Computed values

Q: What does r2SCAN give for W₄Ta₂Ti in C2/m, #12?
A: The shortest distance between two atoms is 2.738 Å.

Q: What does PBEsol give for Fe replacing Ge in lithium niobate-type zinc metagermanate (1 in 8)?
A: The substitution energy is 2.1 eV.

Q: What does r²SCAN+rVV10 give for Si replacing Sb in Cu₂AgSbSe₄ in I-42m, #121 (1 in 4)?
A: The density of states within about 0.4 eV of the Fermi level is 0.361 states/eV per atom.

Task: estimate the HSE06 result for V₄C₃Si in P6₃/mmc, #194.
Answer: energy of formation -0.6 eV/atom

Task: estimate the LDA result for Fe2S3N in Pm.
Answer: density of states within about 0.4 eV of the Fermi level 0.528 states/eV per atom, spin polarisation near the Fermi level -28.10 % and largest spin moment on one atom 0.846 μB

Q: What does r2SCAN give for Cs replacing Rb in RhBaRbF₆ in F-43m, #216 (1 in 4)?
A: The lattice constant a is 8.302 Å, the mean distance from the doped site to its 12 nearest neighbours is 2.995 Å and the change in volume per atom is 1.773 %.

Q: What does PBEsol give for HgInAu₆Mg₄ in P2/m, #10?
A: The energy of formation is -0.4 eV/atom.

Task: estimate the MACE-MPA-0 (machine-learned potential) result for a neutral Cs vacancy in TlCsBr₂ in R-3m, #166 (28-atom cell, from the pure elements).
Answer: defect formation energy 3.0 eV

Q: What does r2SCAN give for Sb substituting for Mg in MgSc2MoO6 in R3 (1 in 4)?
A: The lattice constant a is 5.313 Å, the lattice constant c is 14.18 Å, the mean distance from the doped site to its 6 nearest neighbours is 2.192 Å and the change in volume per atom is 2.383 %.

Q: What does HSE06 give for a neutral Te vacancy in Hf₃Te in P1, #1 (32-atom cell, Hf-rich) (remark: doubtful: it includes the strain energy of another functional's geometry)?
A: The defect formation energy is 1.6 eV.

Q: What does LAK give for t-zirconium dioxide?
A: The volume is 12 Å³/atom.
Experimentally, it has a volume of 11.13 Å³/atom (diffraction).

Task: estimate the r2SCAN result for a (101)-oriented Au₄Ca₅Ge surface in P4/mmm, #123 (10.4 Å film).
Answer: calculated band gap 0.0 eV

Task: estimate the rVV10 result for a two-dimensional structure of Ga₂Mn₂Se₅ in P-3m1, #164 (1 layer) (remark: not the ground state).
Answer: work function 4.2 eV

Task: estimate the HSE06 result for Nb₃B₂ in P4/mbm, #127 (remark: doubtful: it includes the strain energy of another functional's geometry).
Answer: energy of formation -0.8 eV/atom

Q: What does MACE-MPA-0 (machine-learned potential) give for Co₂Ag₃CuCa₄O₄S₄ in C222, #21?
A: The volume is 16 Å³/atom.

Task: estimate the r2SCAN result for the (001) surface of CdHfF6 in Fm-3m (8.4 Å film).
Answer: surface energy 0.3 J/m2

Q: What does MACE-MPA-0 (machine-learned potential) give for a neutral I-on-Pd antisite in Rb2PdI6 in I4/m (36-atom cell, from the pure elements)?
A: The defect formation energy is 1.5 eV.

Q: What does RPA@r²SCAN give for PdTiGe in P-62m, #189?
A: The energy of formation is -0.7 eV/atom.

Q: What does r2SCAN give for Cd replacing Ag (site 6 of 6) in Sn₃CuAg₁₁Sb in Pmm2, #25 (1 in 22)?
A: The density of states within about 0.4 eV of the Fermi level is 0.248 states/eV per atom.

Q: What does r2SCAN give for Au4Ag4Sn in I4/mmm?
A: The lattice constant a is 9.030 Å, the lattice constant c is 3.982 Å, the density is 13.69 g/cm³, the mean distance to the nearest neighbour is 2.876 Å and the shortest distance between two atoms is 2.863 Å.

Q: What does TM give for SbS₂ in C2/m, #12 (remark: doubtful: it includes the strain energy of another functional's geometry)?
A: The energy of formation is -0.3 eV/atom.

Task: estimate the HSE06 result for BaCu2O2 in I41/amd.
Answer: calculated widest gap near the Fermi level 2.609 eV and calculated gap between filled and empty levels 2.609 eV

Q: What does HSE06 give for Al substituting for Ti in a sheet of HfTi2Te6 (1 in 8)?
A: The substitution energy is 1.6 eV.

Q: What does PBEsol+DMFT give for a neutral Fe vacancy in FeMnSi₂ in P4/mmm, #123 (32-atom cell)?
A: The largest lasting moment of a d shell in the paramagnet is 0.450 μB and the largest instantaneous moment of a d shell is 1.815 μB.

Task: estimate the r²SCAN+D3(BJ)-ATM result for Cd replacing Ga in Al₅GaSb₆ in R3, #146 (1 in 4) (remark: doubtful).
Answer: substitution energy 0.8 eV

Q: What does MACE-MPA-0 (machine-learned potential) give for Al₈Pt₃CuTi₄ in I4/mmm, #139?
A: The transverse speed of sound in a polycrystal is 3.002 km/s and the elastic Debye temperature is 404.0 K.

Task: estimate the HSE06 result for a (11-20)-oriented Al₄CdSb₄S surface in R3m, #160 (6.5 Å film).
Answer: surface energy 0.6 J/m2

Q: What does SCAN give for Sn₅Nb in Pmma, #51?
A: The density of states within about 0.4 eV of the Fermi level is 0.444 states/eV per atom.

Q: What does HSEsol give for Pt replacing Sn in D019 SnTi₃ in P6₃/mmc, #194 (5.56% Pt) (remark: doubtful: the average over energy may be far from the value at the Fermi level itself, and can even change the other way)?
A: The density of states within about 0.4 eV of the Fermi level is 0.696 states/eV per atom.

Q: What does PET-OMAD-S (machine-learned potential) give for neutral interstitial Au in Zn₃AuHf₄ in Pmm2, #25 (32-atom cell, from the pure elements) (remark: doubtful: a label or description may not fit the structure that was computed)?
A: The defect formation energy is 0.8 eV.

Task: estimate the PBEsol result for a neutral Ag vacancy in Cu₉Ag in Cmmm, #65 (50-atom cell, Cu-rich).
Answer: defect formation energy 1.5 eV

Q: What does PBEsol give for neutral interstitial Sc in Mn₂Sc₂CSi₂ in I4/mmm, #139 (35-atom cell, from the pure elements)?
A: The defect formation energy is 3.5 eV.